Calculated properties

Crystal	Space group	Case	Functional	Computed band gap [eV]	lab value
monoclinic ordered Cs0.5KRb0.5AuP	Pm	biaxially strained by -2% in the (001) plane	DD-RSH-CAM	1.90	-
monoclinic HfZr2GeO8	C2/m	-	OFR2	2.32	-
monoclinic Sr2ZnSi3	Cm	-	hybrid DFT (HSE06)	0.00	-
cubic MgScCu4	F-43m	+2% [111] uniaxial strain, lateral dimensions fixed	hybrid DFT (HSE06)	0.00	-
alpha-SnS	Pnma	-2% uniaxial strain along [001]	HISS	1.53	unstrained SnS (orthorhombic, Pnma): band gap = 1.08 eV (single crystal, 300 K, indirect, optical absorption)
rhombohedral CdCN2	R-3m	biaxially strained by +1.6% in the (11-20) plane	hybrid DFT (HSE06)	3.50	-
tetragonal Na2Bi2O2SSe	P4mm	uniaxial [001] strain of -1.5%	DFT (PBEsol)	0.89	-
hexagonal TiCoSi	P-62m	-	hybrid DFT (HSE06)	0.00	-
orthorhombic In3PAsSb	Imm2	-	r2SCAN50	2.48	-
tetragonal K3InBr4	I4/mmm	biaxially strained by +2.4% in the (001) plane	evGW@r2SCAN	4.99	-
rhombohedral BiGaF6	R-3	-	hybrid DFT (HSE06)	6.22	-
Hf2AlSi2	Immm	-0.8% biaxial strain in the (010) plane	DFT (PBEsol)	0.00	-
YCo3B2	P6/mmm	at 20 GPa	HSEsol	0.00	YCo3B2 (P6/mmm) at ambient pressure: band gap = 0 eV (a metal, no gap)
monoclinic WP2	-	-	EV93	0.00	WP2 (Cmc21): band gap = 0 eV (a metal, no gap)
orthorhombic Zr3Ti3MnCo2Pd3	Cmm2	-	DFT (r2SCAN)	0.00	-
monoclinic Sr2NiI6	C2/m	-	DFT (r2SCAN)	0.53	-